Computed values

compound, space group, system, measured, method, average volume per atom [Å³/atom]
Fe5TiO8, R-3m, -, -, r²SCAN, 10.6
Sr2BiI, R-3m, -, -, r²SCAN+rVV10, 40.3
Sc3SeS2, #70, -, -, r²SCAN, 18.6
InGeAsS, #160, -, -, r²SCAN, 26.4
Pd5Au2O8, #14, -, -, PBEsol, 13.0
Y2Sc2Te3Se2S2, #2, -, -, r²SCANh, 27.4
PtCu7, #225, -, -, r²SCAN, 12.0
MgCuAl4, #123, ISPIN = 1, -, r²SCAN, 15.8
Ga5As5H5I2BrCl2, #31, -, -, HSE06+D3, 22.5
Ba2C6(CN2), P-3m1, -, -, r²SCAN, 15.0
LaScNb6O12, #162, -, -, r²SCANh, 12.7
LiCuO2, #166, -, -, r²SCAN+U, 8.6
TbTa4Fe10Al5, #139, -, -, r²SCAN, 13.9
Mg2AlTi9N12, #164, -, -, r²SCAN, 9.4
Mn5Fe2H13, R3m, -, -, r²SCAN, 7.4
CaMg3Al2Te7, #1, -, -, r²SCAN, 35.0
TiCo6Be2Ga3, #71, -, -, r²SCAN, 10.9
NaCuO2, Pnnm, -, NaCuO2 (C2/m): volume = 11.44 Å³/atom (diffraction), r²SCAN+U, 11.2
WRuOs6, #187, -, -, r²SCAN, 14.2
MgCo2V2O8, C2/m, -, -, r²SCAN+U, 11.0
cubic Laves phase PuCo2, -, -, volume = 14.55 Å³/atom (diffraction), r²SCAN, 15.2
BaAgTeF, #129, -, -, r²SCAN, 25.1
SrSn2Sb2, #166, -, -, r²SCAN+rVV10, 32.1
NaBaGa3N4, #10, -, -, r²SCAN, 13.7